MACE-MPA-0 (machine-learned potential) run on Ni2GaAs [Pmc21, orthorhombic], +1% biaxial strain in the (001) plane finished: mean atomic volume = 14.0 Å^3/atom
PBE+D3(BJ) run on zinc-blende AlAs [F-43m, cubic], at 6 GPa finished: mean atomic volume = 21.2 Å^3/atom; vs observed: AlAs (F-43m) at ambient pressure: volume = 22.67 Å³/atom (diffraction)
DFT-LDA run on Zn2NF [P-4m2, tetragonal], at 5 GPa finished: mean atomic volume = 12.7 Å^3/atom
PBE+U run on Cr3AgO6 [C2/m] finished: mean atomic volume = 14.4 Å^3/atom
rigid-ion Morse (force field) run on SnSiO4 [Pmn21], +1.5% biaxial strain in the (100) plane finished: mean atomic volume = 10.3 Å^3/atom
DFT (PBEsol) run on HfZr3O8 [I-42m, tetragonal], -1% uniaxial strain along [110] finished: mean atomic volume = 11.0 Å^3/atom
BLYP run on In2ZrN2S2 [P-6m2], at 2 GPa finished: mean atomic volume = 18.7 Å^3/atom
PET-OMat-S (machine-learned potential) run on TaP [P-6m2, hexagonal] finished: mean atomic volume = 15.9 Å^3/atom
PET-OMat-S (machine-learned potential) run on Mg2SSe [R-3m, rhombohedral] finished: mean atomic volume = 19.3 Å^3/atom
r2SCAN meta-GGA run on Ru3Te5Se [Cm, monoclinic] finished: mean atomic volume = 23.2 Å^3/atom
rev-vdW-DF2 run on GaInNSb [R3m] finished: mean atomic volume = 20.1 Å^3/atom
SevenNet-0+D3(BJ) (machine-learned potential) run on Bi2Sb2S3Te3 [R3m], +3% biaxial strain in the (001) plane finished: mean atomic volume = 28.8 Å^3/atom